Simulation summary

When CaPbSn2O6 (Pmm2) (at 2.5 GPa) is calculated with HSE06@PBE, the computed bandgap energy is 2.85 eV.
We ran PET-MAD-S 1.6 (machine-learned potential) on NbRu₂Ta (P4mm) (at 4 GPa) and found that its average volume per atom is 15.6 Å3/atom.
We ran MACE-MPA-0+D3(BJ) (machine-learned potential) on AsGa₄P₂Sb (R3m) and found that its average volume per atom is 22.8 Å3/atom.
We ran vdW-DF-cx on CFKO₃Pb (P6̄m2) and found that its me* is 0.63 m_0.
We ran DFT (PBEsol) on V2CSi (R-3m) (on the lattice of Nb2CSi) and found that its computed bandgap energy is 0.00 eV.
We ran DFT (PBE) on Al₂AsGaN₂ (Imm2) and found that its volumetric mass density is 4.450 g/cm^3, its average nearest-neighbor distance is 2.024 Å, its a is 3.288 Å, its unit-cell edge length b is 10.60 Å, its c-axis length is 4.852 Å and its average N-site bond length (4 nearest neighbors) is 1.963 Å.
When AuOsTaZn (P4mm) (at 8 GPa) is calculated with DFT (PBEsol), the density of states within about 0.2 eV of the Fermi energy is 0.656 states/eV per atom and the mean Fermi velocity ⟨vF⟩ is 3.296 10⁵ m/s.
We ran DFT (PBEsol) on Sc2Nb2AuCu (Cm) (-0.75% biaxial strain in the (001) plane) and found that its maximum first-shell Au–neighbour separation r_max is 3.157 Å.
When GaIn₃Se₂Te₂ (P3m1) (-2% uniaxial strain along [1-100]) is calculated with r2SCAN+D3(BJ), the me* is 0.12 m_0.
We ran r2SCAN+D3(BJ) on cubic perovskite AlBiO₃ (at 2 GPa) and found that its computed bandgap energy is 2.15 eV.
When B2 RuSc (-3.6% uniaxial strain along [001]) is calculated with DFT (PBE) (remark: without LO-TO splitting), the highest Γ-point phonon frequency is 217 1/cm.
When LaO₆Pb₂Ta (C2/m) (+2.4% biaxial strain in the (001) plane) is calculated with DFT (r2SCAN), the me* is 0.37 m_0.
We ran DFT (PBEsol) on VPbO4 (Cmmm) (on the lattice of VSnO4) and found that its magnetic moment per atom is 0.15 Bohr magnetons per atom.
Measurements on ClFPb (P4/nmm) find an optical gap of 4.59 eV (single crystal, transmission edge). When matlockite (ClFPb) is calculated with GW (G0W0 from LDA), the computed lowest direct band-gap energy E_dir is 5.527 eV.
When Ge₃N₈Si₃ (R3) (+1.6% biaxial strain in the (0001) plane, other dimensions held) is calculated with optB88-vdW, the computed bandgap energy is 2.75 eV.
Measurements on Se (P3121) find a = 4.366, c = 4.954 Å (hexagonal A8). We ran DFT (PBE) on trigonal Se (remark: doubtful) and found that its a is 4.453 Å.
We ran DFT (PBE) on chalcopyrite As₂MgSi and found that its me* is 0.35 m_0.
Experiment gives GaInO3 (P63/mmc) a volume of 11.42 Å³/atom (diffraction). When GaInO₃ (R3̄) is calculated with DFT (PBEsol), the average volume per atom is 11.2 Å3/atom.
We ran rSCAN on In₃La (Pm3̄m) and found that its density of states within about 0.2 eV of the Fermi energy is 0.499 states/eV per atom.
When O₈Si₃Ti (P3m1) (+1.2% uniaxial strain along [1-100]) is calculated with DFT (PBEsol), the a is 5.422 Å, the c-axis length is 8.952 Å, the volumetric mass density is 1.911 g/cm^3, the average nearest-neighbor distance is 1.631 Å, the minimum first-shell distance around Ti is 1.770 Å and the maximum first-shell Ti–neighbour separation r_max is 1.810 Å.
We ran PET-OMAD-S+D3(BJ) (machine-learned potential) on MoS₂Te₂W (P6̄m2) (+1% uniaxial strain along [0001]) and found that its average volume per atom is 19.5 Å3/atom.
When BaO₆SrTi₂ (P4/mmm) (+1% uniaxial strain along [001], other dimensions held) is calculated with r2SCAN+D3(BJ) (remark: doubtful), the hole effective mass mh* harmonically averaged over directions is 1.217 m_0.
When Al₂LuO₆Y (I4̄2m) (at 20 GPa) is calculated with DFT (r2SCAN) (remark: without LO-TO splitting), the highest Γ-point phonon frequency is 894 1/cm.
We ran DFT (PBE) on Pb3CdSeTe3 (Pmmm) (-2.4% uniaxial strain along [010]) and found that its average volume per atom is 32.1 Å3/atom.
When TiNb2N3 (P-3m1) (on the lattice of HfNb2N3) is calculated with DFT (PBEsol), the density of states within about 0.2 eV of the Fermi energy is 0.504 states/eV per atom.
When Ni4AgCuSn2 (R-3m) (+1.5% uniaxial strain along [0001]) is calculated with PET-OMat-S (machine-learned potential), the E_strained − E_unstrained is 1.634 meV/atom and the uniaxial stress (tension positive) is 2.406 GPa.
When Al₂AsSb (P4̄m2) is calculated with SCAN, the density of states within about 0.2 eV of the Fermi energy is 0.360 states/eV per atom.
When wurtzite BeO (+3.38% shear strain between [0001] and [11-20]) is calculated with DFT (PBEsol), the average nearest-neighbor distance is 1.638 Å, the minimum first-shell distance around Be is 1.638 Å and the maximum first-shell Be–neighbour separation r_max is 1.655 Å.
We ran GFN1-xTB (tight binding) on Ga₂InP₃ (P3m1) (+0.5% biaxial strain in the (0001) plane) and found that its E_strained − E_unstrained is 0.517 meV/atom and its half-trace of the in-plane stress tensor (compression negative) is 0.704 GPa.
We ran HSEsol on HfWO4 (I-4m2) and found that its computed bandgap energy is 0.00 eV.
We ran revPBE on CrNbS4 (Cmmm) (no spin) and found that its density of states within about 0.4 eV of the Fermi energy is 0.929 states/eV per atom and its energy relative to the FM-initialized state is 696.7 meV per Cr atom.
We ran HSE06@PBE on Ba₂Cl₈PbSn (P4mm) and found that its computed bandgap energy is 4.01 eV.